| Crystal | Space group | System | Method | Remark | Result | measured |
|---|---|---|---|---|---|---|
| Pb4TiRuTa2O12 | I4/mmm | - | r²SCAN | - | mean density of states in a window of roughly ±0.4 eV centred on EF 0.053 states/eV per atom | - |
| wurtzite zinc monoxide | #186 | under biaxial strain of +1.5% in the (0001) plane, other dimensions fixed | HSE06@PBE | - | computed band gap Eg 2.5 eV | unstrained ZnO (P63mc): band gap = 3.37 eV (powder, 10 K, photoluminescence) |
| As2EuPt2 | #129 | - | PBE+U | - | a-axis lattice constant 4.517 angstrom; cell length c 9.930 angstrom | - |
| Ba2YNbO6 | Fm-3m | +3.6% shear strain between [110] and [001] | PBE | - | ΔE vs. the undeformed cell 4.210 meV per atom; shearing stress 2.431 GPa | - |
| ordered In0.5Ga0.5P0.5As0.5 | #160 | - | PBE | - | atomic volume 25 Å^3/atom | - |
| Co2Cu3Ni3 | #99 | - | PBEsol | doubtful | mean density of states in a window of roughly ±0.2 eV centred on EF 1.058 states/eV per atom | - |
| C2GaMn6Pb | #123 | - | r²SCAN | - | mean density of states in a window of roughly ±0.2 eV centred on EF 0.583 states/eV per atom; spin polarisation in the vicinity of the Fermi level -18.60 %; maximum spin magnetic moment on a single atom 3.273 μB | - |
| thortveitite-type copper diarsenate | - | - | PBE+U | - | maximum spin magnetic moment on a single atom 0.742 μB | - |
| carbon dioxide | #15 | - | PBE | - | density 3.051 g/cm3; average nearest-neighbour interatomic distance 1.381 angstrom; a-axis lattice constant 7.222 angstrom; lattice constant b 3.944 angstrom; cell length c 7.330 angstrom; ∠(a, c) of the conventional cell 113.4 deg | CO2 (solid, Pa-3): density = 1.6 g/cm³ |
| CdPbTe4Zr | #160 | - | SevenNet-l3i5 (machine-learned potential) | - | atomic volume 34 Å^3/atom | - |
| Al2BaO6Sn | #123 | - | PBEsol | - | mean density of states in a window of roughly ±0.2 eV centred on EF 0.226 states/eV per atom | - |
| zinc-blende cadmium(II) selenide | #216 | (001)-plane biaxial strain: +2% | MACE-MPA-0 (machine-learned potential) | without LO-TO splitting | highest-frequency Γ mode without LO–TO splitting 145 cm-1 | unstrained CdSe (zincblende, F-43m): zone-centre TO phonon = 169 cm⁻¹ (300 K) |
| NaCl-type lanthanum monoselenide | - | under 6 GPa | MS2 | - | mean density of states in a window of roughly ±0.2 eV centred on EF 0.531 states/eV per atom; Fermi velocity averaged over the Fermi surface 7.630 10⁵ m/s | - |
| stannite copper zinc tin selenide | - | (100)-plane biaxial strain: +1.5% | PET-MAD-S 1.6 (machine-learned potential) | - | ΔE vs. the undeformed cell 2.064 meV per atom; average in-plane normal stress (+ tensile, − compressive) 0.942 GPa | - |
| Ba2CuTe3 | #174 | under 8 GPa | PBE+D3(BJ) | doubtful | total density of states (TDOS) at EF 0.209 states/eV per atom | - |
| BaO6PbZr2 | #123 | uniaxially strained by -3% along [110] | PBEsol | - | ΔE vs. the undeformed cell 9.271 meV per atom; uniaxial normal stress (compression negative) -6.683 GPa | - |
| In2N7Sc5 | #71 | uniaxially strained by -1.6% along [100] | PET-OMAD-S (machine-learned potential) | - | ΔE vs. the undeformed cell 3.333 meV per atom; uniaxial normal stress (compression negative) -5.855 GPa | - |
| divanadium hydride | #21 | - | revPBE | - | mean density of states in a window of roughly ±0.2 eV centred on EF 0.672 states/eV per atom; Fermi velocity averaged over the Fermi surface 3.384 10⁵ m/s | - |
| HfO4V | #7 | (001)-plane biaxial strain: +2% | PET-OMat-S (machine-learned potential) | - | ΔE vs. the undeformed cell 9.339 meV per atom; average in-plane normal stress (+ tensile, − compressive) 6.709 GPa | - |
| F2SZr | #123 | - | AM05 | - | atomic volume 21 Å^3/atom | - |
| AlGaInP3 | #20 | - | PBE0 | - | computed band gap Eg 2.9 eV | - |
| HfN6Ti2W3 | #156 | - | PBEsol | - | atomic volume 10 Å^3/atom | - |
| PbZr | #221 | - | PET-OMat-S (machine-learned potential) | - | atomic volume 24 Å^3/atom | - |
| hafnium(IV) silicate | #166 | (0001)-plane biaxial strain: +1.5% | PBE | - | me* 0.65 m_e | - |